Crystal  Symmetry  Case  Theory  Remark  Work function φ [eV]  lab value
WMoReS6  #8  isolated sheet, 2 layers  optB88-vdW  -  4.46  -
Ni2GeSi(001) surface  #11  17.0 Å film  LDA  -  4.57  -
WMoS2Te2  -  substitutional vanadium on the Mo site in a sheet, under +2.4% of biaxial strain in its plane, 25% V  r²SCAN  -  5.08  -
TiMoN(110) surface  #109  5.9 Å film  r²SCAN  -  3.49  -
MnFeNi(11-20) surface  #156  6.1 Å film  GGA-PBE  doubtful  4.45  -
face-centered cubic gold(111) surface  -  14.4 Å film  r²SCAN  -  5.20  work function = 5.31 eV ((111) face)
ZrTi4N5  I4/mmm  (110) surface, 8.5 Å film  LDA  -  2.88  -
TaSnS2(11-20) surface  #194  8.2 Å film  r²SCAN+rVV10  -  4.17  -
vanadium-gallium(010) surface  #65  4.2 Å film  RPBE+SOC  -  4.35  -
tin carbide(001) surface  #58  5.3 Å film  GGA-PBEsol  -  4.44  -
WSSe  #160  isolated sheet, 4 layers  PBE+D3(BJ)  doubtful  5.61  -
cobalt aluminide(11-20) surface  #166  4.1 Å film  GGA-PBEsol  -  4.16  -